MoTaSe₃Te in No. 156 / LDA / density of states within about 0.2 eV of the Fermi level: 0.585 states/eV per atom
B2 ZnY in No. 221 / PBEsol / elastic constant C44: 46.74 GPa / melting point: 1279 K / Poisson's ratio (Hill average): 0.277 / longitudinal speed of sound in a polycrystal: 4.360 km/s / transverse speed of sound in a polycrystal: 2.420 km/s / elastic Debye temperature: 287.3 K; vs lab value: C44 = 47.3 GPa (single crystal, single-crystal measurement), melting point = 1378 K (differential thermal analysis), Debye temperature = 307 K (from the elastic constants, on a single crystal)
B3 ZnO / PBEsol+D3 / energy of formation: -1.47 eV/atom; vs lab value: ZnO (wurtzite, P63mc): formation enthalpy = -350.5 kJ/mol (298.15 K)
Cu₂MgSr₂Bi₂O₈ in No. 139 / PBE+D3(BJ) / volume: 13.8 Å³/atom
LiSnBi in F-43m / PET-OMat-S (machine-learned potential) / lowest optical phonon at the zone centre (negative if imaginary): 90.67 cm⁻¹
Al₂In₅P₅Sb₂ in No. 160 / PET-OMat-S (machine-learned potential) / elastic constant C44: 24.83 GPa / Poisson's ratio (Hill average): 0.280 / Vickers hardness (empirical estimate): 4.207 GPa / longitudinal speed of sound in a polycrystal: 4.527 km/s / transverse speed of sound in a polycrystal: 2.502 km/s / elastic Debye temperature: 275.4 K
delta-HfN / PBE / bulk modulus: 269 GPa; vs lab value: bulk modulus = 260 GPa
Ga₂SeS in No. 156, uniaxial strain ε = +3% along [1-100] / LDA / mean electron mass: 0.12 m_e
Mn2AuAl in P4/mmm / PBE (remark: doubtful: it includes the strain energy of another functional's geometry) / energy of formation: -0.12 eV/atom
In₅P₄Sb in No. 160 / PET-OMat-S (machine-learned potential) / volume: 28.3 Å³/atom
SnSb in No. 191 / r2SCAN / energy of formation: 0.17 eV/atom
MoSSe in P-6m2, +1% biaxial strain in the (0001) plane / PBE+D3(BJ) (remark: doubtful) / static permittivity: 14.2
Ru₂Ba₃O₇ in No. 139, uniaxial strain ε = -2% along [001] / PBEsol / mean transverse strain: 1.081 %
half-Heusler SnAuSc, uniaxial strain ε = +3% along [001] / CHGNet 0.3.0+D3(BJ) (machine-learned potential) / energy relative to the unstrained cell: 0.566 meV/atom / uniaxial stress, positive in tension: 0.294 GPa
TiCs₄Se₄ in No. 215 / PET-OMAD-S (machine-learned potential) / shear modulus (Hill average): 6.23 GPa / Young's modulus (Hill average): 16.09 GPa / elastic constant C11: 24.01 GPa / elastic constant C12: 7.20 GPa / elastic constant C44: 5.10 GPa
rock-salt NaBr, at 3 GPa / GW (G0W0 from LDA) / calculated smallest direct gap: 6.890 eV; vs lab value: NaBr (NaCl structure, Fm-3m) at ambient pressure: band gap = 7.5 eV
TiSnS3Se in P3m1 / PBE+D3(BJ) / net moment: 0.02 μB/atom
Ga₂MgO₄ in No. 160 / PBE+D3(BJ) (remark: doubtful: it includes the strain energy of another functional's geometry) / energy relative to the Imma structure: 5.64 meV/atom
GeSb₂Te₄, 2D slab / LDA / lattice constant a: 4.146 Å / mean distance to the nearest neighbour: 2.922 Å / height between the outermost atoms: 10.83 Å
WTaO₄ in No. 113, uniaxial strain ε = -3% along [100] / r2SCAN / lattice constant c: 5.720 Å / density: 10.37 g/cm³ / mean distance to the nearest neighbour: 1.990 Å / shortest distance from O to its first shell of neighbours: 1.936 Å / longest distance from O to its first shell of neighbours: 2.103 Å / mean transverse strain: 1.160 %
Cu₂FCl in No. 123, at 2 GPa / AM05 (remark: doubtful) / density of states within about 0.2 eV of the Fermi level: 0.039 states/eV per atom
SrCaTi2O6 in Cmmm, +2% biaxial strain in the (001) plane, other dimensions held / HSE03 / calculated band gap: 3.02 eV
Pb₂CGe in No. 160 / PET-MAD-S 1.6 (machine-learned potential) / shear modulus (Hill average): 22.98 GPa / Young's modulus (Hill average): 60.34 GPa / elastic constant C11: 83.81 GPa / elastic constant C12: 36.63 GPa / elastic constant C13: 36.99 GPa / elastic constant C33: 96.26 GPa
Bi₆V₂Ca₅ in No. 55 / PBE / lattice constant a: 7.579 Å / lattice constant b: 23.44 Å / lattice constant c: 4.613 Å
PbAu₂P₂ in No. 63, (001) in-plane biaxial strain of +1.5% / vdW-DF-cx / volume: 21.5 Å³/atom; vs lab value: unstrained PbAu2P2 (Cmcm): volume = 20.64 Å³/atom (diffraction)
AlP in No. 187 / LDA / energy of formation: -0.18 eV/atom; vs lab value: AlP (zincblende, F-43m): formation enthalpy = -164.4 kJ/mol (298.15 K)
MnS in No. 194, at 5 GPa / HSE06 / largest spin moment on one atom: 4.134 μB; vs lab value: MnS (α, Fm-3m) at ambient pressure: ordered moment = 5 μB (for Mn, 4.2 K)
In₄Te₂SeS, 2D slab, uniaxial strain ε_xx = +0.75%, x ∥ shortest lattice vector / r2SCAN+rVV10 (remark: doubtful) / electron affinity: 4.27 eV
HfO₂ in No. 137 / PBEsol (remark: doubtful: two programs disagree under PBEsol) / static permittivity: 81.7; vs lab value: HfO2 (phase not stated): static permittivity = 25 (298 K)
WNa₂O₄ in No. 227 / PBEsol / lattice constant a: 9.122 Å / density: 5.141 g/cm³ / mean distance to the nearest neighbour: 1.965 Å; vs lab value: a = 9.13 Å (spinel, 298 K)
PtCo in No. 221 / PBEsol / volume: 13.1 Å³/atom; vs lab value: PtCo (P4/mmm): volume = 13.34 Å³/atom (diffraction)
Ga₂CoMn in No. 139, uniaxial strain ε = -0.75% along [001] / PBE / density of states within about 0.4 eV of the Fermi level: 0.681 states/eV per atom / largest spin moment on one atom: 2.632 μB